mercuric sulfate (HgSO4) [No. 31], (100) surface plane, 16.4-Å-thick slab by r2SCAN meta-GGA => E_surf 0.39 J/m²
Ca3GeO [No. 74] by WC (remark: doubtful: the gap is so narrow that the bands may be crossed or inverted) => calculated band gap 0.05 eV; vs expt.: band gap 0.8 eV (powder, diffuse reflectance)
elpasolite (dipotassium sodium hexafluoroaluminate), neutral aluminum vacancy (V_Al), 40-atom simulation cell, with respect to the elemental phases by SevenNet-0+D3(BJ) (machine-learned potential) => formation energy 16.84 eV
Cd2Hg3Se2Te3 [Cm], (010) surface, 6.9 Å film by r2SCAN meta-GGA => E_surf 0.23 J/m²